Calculated properties

Within PBE, AuGaSe2 (R3m) is found to have a density of states within about 0.2 eV of the Fermi level of 0.247 states/eV per atom, a mean Fermi velocity of 3.504 10⁵ m/s, a shear modulus (Hill average) of 9.43 GPa, a Young's modulus (Hill average) of 26.55 GPa, an elastic constant C11 of 80.10 GPa and an elastic constant C12 of 67.42 GPa. Within PET-OMat-S (machine-learned potential), LaMnCu2 (P4/mmm) (remark: not the ground state) is found to have an energy of formation of 0.1 eV/atom. Within PBEsol, kotulskite (PdTe) (P63/mmc) is found to have a resistivity times mean free path, ρλ (in the basal plane) of 11.57 10⁻¹⁶ Ω m² and a resistivity times mean free path, ρλ (along c) of 6.826 10⁻¹⁶ Ω m². HfZrSi2S8 (I-4m2) was studied in MACE-MPA-0 (machine-learned potential) (remark: without LO-TO splitting), where its top optical phonon equals 507 cm-1. Within PBEsol, CdSiCS (P3m1) is found to have a mean electron mass of 0.32 m_e. Within PET-MAD-S 1.6 (machine-learned potential), Sn2GePb (Pmm2) is found to have a shear modulus (Hill average) of 17.79 GPa and a Young's modulus (Hill average) of 46.71 GPa. Sc2TeSe (R-3m) (on the lattice of Bi2TeSe) was studied in r2SCAN, where its density of states within about 0.2 eV of the Fermi level equals 0.976 states/eV per atom. NbWSe4 (P-6m2) was studied in r2SCAN+rVV10, where its calculated band gap equals 0.0 eV. Within SevenNet-0 (machine-learned potential), ScSi2TaO8 (I-4m2) is found to have a volume of 11 Å³/atom. Within rigid-ion Morse (force field), GeSnO4 (Pmn2_1) is found to have a volume of 11 Å³/atom. Within PBE, zinc-blende silicon carbide (-3% biaxial strain in the (001) plane) is found to have a volume of 10 Å³/atom. When unstrained SiC (F-43m) is measured, the volume is 10.35 Å³/atom (diffraction). SiO2 (Fddd) (-0.5% uniaxial strain along [100]) was studied in SevenNet-l3i5 (machine-learned potential), where its energy relative to the unstrained cell equals 0.135 meV/atom and its uniaxial stress, positive in tension equals -0.619 GPa.